Q: What does revTPSS give for InGaNSb (R3m)?
A: The density of states within about 0.2 eV of the Fermi level is 0.214 states/eV per atom.

Q: What does PBEsol give for Sc7GaN8 (P-6m2)?
A: The electron effective mass is 0.48 electron masses.

Q: What does r2SCAN+D3(BJ) give for ordered TlGaS0.5Se1.5 (P3m1, No. 156)?
A: The theoretical band gap is 0.20 eV.

Task: estimate the PBE result for c-trizirconium tetranitride.
Answer: volume 11.2 Å³ per atom
In experiments on it, the volume is 10.94 Å³/atom (diffraction).

Task: estimate the LAK result for α-quartz GeO2 (P3221).
Answer: electron effective mass 0.39 electron masses

Q: What does PBE give for Cd2SSe (P3m1) (on the lattice of Hg2SSe)?
A: The bulk modulus is 42 GPa.

Task: estimate the r2SCAN result for IP2S4Sc (P4/mmm, No. 123).
Answer: lattice constant a 4.430 Å, lattice constant c 9.997 Å, density 3.064 g/cm³, mean distance to the nearest neighbour 2.422 Å, shortest distance from S to its first shell of neighbours 2.327 Å and longest distance from S to its first shell of neighbours 2.327 Å

Q: What does SCAN give for Cl6Cs3Sc (Fm-3m, No. 225)?
A: The volume is 37.0 Å³ per atom.
When Cl6Cs3Sc (Fm-3m) is measured, the volume is 34.44 Å³/atom (293 K, diffraction).

Q: What does rigid-ion Morse (force field) give for ordered Ge0.5Sn0.5O2 (Cmmm, No. 65) (+3% uniaxial deformation along [010], cell otherwise fixed)?
A: The lowest optical phonon at the zone centre (negative if imaginary) is 145.3 cm⁻¹.

Task: estimate the r2SCAN result for IrPdSi4Ti2 (Pm, No. 6) ((001) biaxial strain, ε = -1.5%).
Answer: lattice constant a 4.703 Å, lattice constant b 3.838 Å, lattice constant c 6.506 Å, density 7.279 g/cm³, mean distance to the nearest neighbour 2.445 Å and shortest distance from Si to its first shell of neighbours 2.383 Å

Task: estimate the PBE result for ordered K0.5Na0.5GaO2 (P-1, No. 2) (remark: doubtful: it includes the strain energy of another functional's geometry).
Answer: formation energy -1.70 eV per atom

Q: What does HSE06@PBE give for ordered In0.5Ga0.5N (P3m1, No. 156) ((0001) biaxial strain, ε = +1.2%)?
A: The theoretical smallest direct gap is 1.252 eV.
In experiments on In0.5Ga0.5N (alloy, wurtzite, P63mc), the band gap is 1.75 eV (film, 295 K, optical absorption).

Q: What does r2SCAN give for Al4Ir2NiPt (Pm, No. 6) (fixed Ir2PtNiSi4 cell)?
A: The density of states within about 0.2 eV of the Fermi level is 0.403 states/eV per atom.

Task: estimate the PBE+D3 result for Al2NP (R3m, No. 160).
Answer: elastic constant C44 55.33 GPa

Q: What does PBE give for AsGaTa (C2, No. 5)?
A: The volume is 16.7 Å³ per atom.

Q: What does r2SCAN give for Ca4O5Zn (I4/mmm, No. 139) ([001] axis strained uniaxially by +1.6%)?
A: The hole mass (harmonic mean over directions) is 1.076 m_e, the energy relative to the unstrained cell is 2.073 meV/atom and the uniaxial stress, positive in tension is 3.054 GPa.